DFT results

ordered Sn₀.₅Ge₀.₂₅Si₀.₂₅O₂ (#65) by PET-OMAD-S (machine-learned potential) => volume 10.3 Å³ per atom
Al5P2As2Sb (R3m) by r2SCAN => volume 23.1 Å³ per atom
ordered Y₂CS₀.₅Se₀.₅ (#187) by PET-OMAD-S (machine-learned potential) => volume 19.1 Å³ per atom
Ti₆NbV₂Zn₃ (#65) by PBEsol => volume 15.2 Å³ per atom
NiAs-type BaO (P63/mmc), +1.2% uniaxial strain along [1-100] by rigid-ion Morse (force field) => volume 21.0 Å³ per atom
Au₃Cu₅ (#65), +1.2% (001) biaxial strain by PBEsol => volume 13.6 Å³ per atom
Ra2ZrSnO6 (Fm-3m), +2% biaxial strain in the (001) plane by PET-MAD-S 1.6 (machine-learned potential) => volume 15.7 Å³ per atom
TiSn2 (Fddd) by optPBE-vdW => volume 21.7 Å³ per atom
D022 WNi₃ by GAM => volume 11.8 Å³ per atom
ordered Mg₀.₇₅Cd₀.₂₅O (#47) by PET-OMAD-S (machine-learned potential) => volume 10.4 Å³ per atom
Ge₃SeTe₂ (#15) by PET-OMat-S (machine-learned potential) => volume 25.6 Å³ per atom
SnGe2Se6 (C2/c) by r2SCAN => volume 29.2 Å³ per atom
Li3CoO4 (Cmmm) by PBEsol (remark: not the ground state) => volume 7.9 Å³ per atom
MgCuO₂ (#67) by PBEsol => volume 9.4 Å³ per atom
Ti₈CO (#225) by mBEEF => volume 14.5 Å³ per atom
hexagonal La2O3 (P-3m1) by rVV10 => volume 16.8 Å³ per atom [experiment: La2O3 (Ia-3): volume = 18.62 Å³/atom (diffraction)]
AlAgCu4 (F-43m) by LDA => volume 12.6 Å³ per atom
geikielite (MgTiO₃) by AM05 => volume 10.4 Å³ per atom [experiment: volume = 10.25 Å³/atom (diffraction)]
CuAlSe₂ (#84) by r2SCAN => volume 26.4 Å³ per atom [experiment: CuAlSe2 (I-42d): volume = 21.54 Å³/atom (diffraction)]
Ga₂AlAs₃ (#119), +1% (001) biaxial strain by r2SCAN => volume 23.0 Å³ per atom
half-Heusler TaFeSb (F-43m), +2.4% biaxial strain in the (111) plane by LDA => volume 17.0 Å³ per atom
Li₂ThGeSeS₃ (#6) by HSE06 => volume 22.1 Å³ per atom
ScMnNiPt (#216) by MACE-MPA-0 (machine-learned potential) => volume 15.4 Å³ per atom
Lu6Pb3O2 (I4/mmm) by r2SCAN => volume 23.0 Å³ per atom
Sr2IrRuFe2Si4 (C222) by HSE06 => volume 17.8 Å³ per atom
wurtzite CdS, P = 1.5 GPa by Stillinger-Weber (force field) => volume 24.2 Å³ per atom [experiment: CdS (P63mc) at ambient pressure: volume = 25.12 Å³/atom (diffraction)]
Sb₂Se₂Te (#166) by MACE-MPA-0+D3(BJ) (machine-learned potential) => volume 27.9 Å³ per atom [experiment: Sb2Se2Te (R3m): volume = 28.79 Å³/atom (diffraction)]
NbSn2 (I4/mcm) by r2SCAN+D3(BJ)+SOC => volume 22.1 Å³ per atom [experiment: NbSn2 (Fddd): volume = 22.12 Å³/atom (diffraction)]
L12 TiIr₃ (#221), -2% (111) biaxial strain by MS2 => volume 13.6 Å³ per atom [experiment: unstrained TiIr3 (Pm-3m): volume = 14.21 Å³/atom (diffraction)]
In₄N₃Sb (#160) by HSEsol => volume 19.1 Å³ per atom
LaPtGe (#43) by HSE06 => volume 23.0 Å³ per atom
hcp Co (P63/mmc) by HSE06 (remark: doubtful: it relaxed to a cell whose proportions differ from the given one's by over 8%) => volume 12.0 Å³ per atom [experiment: volume = 11.08 Å³/atom (diffraction)]